Within HSE06@PBE, CaCNSb (R3m, #160) is found to have a computed band gap of 0.83 eV.

Within LDA, ordered CdS$_{0.5}$Se$_{0.5}$ (P3m1, #156) is found to have a computed band gap of 0.51 eV.

Within GGA-PBE, anticotunnite sodium monosulfide is found to have a computed band gap of 2.16 eV.

2H-WSe2 (P63/mmc) (-4.5% uniaxial strain along [0001], other dimensions held) was studied in LDA, where its computed band gap equals 0.60 eV. When unstrained WSe2 (2H, P63/mmc) is measured, the band gap is 1.2 eV.

Within LDA, β-Nb2N (P-31m) (-2.4% biaxial strain in the (0001) plane) is found to have a computed band gap of 0.00 eV. When unstrained Nb2N (phase not stated) is measured, the band gap is 0 eV (a metal, no gap).

Within GGA-PBEsol, ordered PbZr$_{0.5}$Ti$_{0.5}$O$_{3}$ (I4mm, #107) is found to have a computed band gap of 2.23 eV.

Within HSE06, VHfO$_{4}$ (P2$_{1}$, #4) ((010)-layered antiferromagnetic order) is found to have a computed band gap of 2.64 eV.

Within GGA-PBEsol, nickel monosilicide (NiSi) (P4/mmm, #123) is found to have a computed band gap of 0.00 eV. Measurements on NiSi (Pnma) find a band gap of 0 eV (a metal, no gap).

Within LDA, InVSe4 (P2/m) (+4.5% shear strain between [001] and [010]) is found to have a computed band gap of 0.00 eV.

Sc2BiAlO6 (R3) was studied in HSE03, where its computed band gap equals 3.40 eV.

tetraindium tritelluride (In$_{4}$Te$_{3}$) (R$\bar{3}$m, #166) was studied in LDA, where its computed band gap equals 0.00 eV. In the lab, In4Te3 (In4Se3 type, orthorhombic, Pnnm) shows a band gap of 0.48 eV (direct).

Within r²SCAN, ordered WGe$_{0.5}$Si$_{1.5}$ (Cmmm, #65) (uniaxial strain ε = -3% along [100]) is found to have a computed band gap of 0.00 eV.